Computed values

Zr2MnCu (space group Immm, no. 71) was studied in DFT (r2SCAN), where its mean atomic volume equals 17 Å³ per atom.
Within DFT (r2SCAN), Rb2N2F (space group C2/m, no. 12) is found to have a mean atomic volume of 21 Å³ per atom.
Within r2SCAN+D3(BJ), HfSnPtS6 (space group P3m1, no. 156) is found to have a mean atomic volume of 21 Å³ per atom.
Cr2Ta2C3 (space group C2/m, no. 12) was studied in hybrid DFT (HSE06), where its mean atomic volume equals 11 Å³ per atom.
Within rMS-RPBEl, L10 VRh (under 3 GPa pressure) is found to have a mean atomic volume of 13 Å³ per atom. Experiment gives VRh (P4/mmm) at ambient pressure a volume of 13.58 Å³/atom (diffraction).
Within DFT (r2SCAN), CaPdCuGa2 (space group I-4m2, no. 119) (under 10 GPa pressure) is found to have a mean atomic volume of 17 Å³ per atom.
MoReS4 (space group P-6m2, no. 187) (under 0.5 GPa pressure) was studied in r2SCAN+rVV10, where its mean atomic volume equals 18 Å³ per atom.
Within DFT-PBEsol, Sc4CoCu2Ga (space group R-3m) (-1.2% biaxial strain in the (10-10) plane) is found to have a mean atomic volume of 16 Å³ per atom.
Within rev-vdW-DF2, 4H-stannic sulfide is found to have a mean atomic volume of 23 Å³ per atom.
Within TM, MnFe (space group R-3m, no. 166) (remark: doubtful) is found to have a mean atomic volume of 10 Å³ per atom.
Within rVV10, C2H6Br5SeTa (space group Cmc21, no. 36) is found to have a mean atomic volume of 20 Å³ per atom.
LaYNi2Ge4 (space group Amm2, no. 38) (-0.75% (001) biaxial strain) was studied in DFT-PBEsol, where its mean atomic volume equals 18 Å³ per atom.
Within DFT-PBEsol, ZrW2C3 (space group Immm, no. 71) is found to have a mean atomic volume of 11 Å³ per atom.
Within HSE06+D3(BJ), C4H10N2Se4 (space group P21/c, no. 14) is found to have a mean atomic volume of 12 Å³ per atom.
Within DFT-PBEsol, NiCuAl (space group Imma) is found to have a mean atomic volume of 12 Å³ per atom.
Within DFT-PBEsol, SrCaW2O8 (space group I-4, no. 82) is found to have a mean atomic volume of 14 Å³ per atom.